Simulation summary

Task: estimate the GFN1-xTB (tight binding) result for trigonal Sn4SiGe3 (#156) ((0001) in-plane biaxial strain of -1.5%).
Answer: volume 28 A^3/atom

Q: What does WC give for antifluorite rubidium telluride?
A: The volume is 51 A^3/atom.

Task: estimate the PBEsol result for tetragonal CsMnP (#129) (ferromagnetically ordered).
Answer: volume 29 A^3/atom
In the lab, CsMnP (P4/nmm) shows a volume of 26.67 Å³/atom (diffraction).

Q: What does PET-MAD-S 1.6+D3(BJ) (machine-learned potential) give for SnSSe (P2/m)?
A: The volume is 24 A^3/atom.

Task: estimate the PBEsol result for GaB2PAs2 (P3m1).
Answer: volume 16 A^3/atom

Q: What does PBE give for ZrCr3N4 (R-3m)?
A: The volume is 10 A^3/atom.

Q: What does r2SCAN give for cubic TiNbRu2 (#225)?
A: The volume is 15 A^3/atom.

Q: What does PBEsol give for Sr2HfTiO6 (Amm2)?
A: The volume is 13 A^3/atom.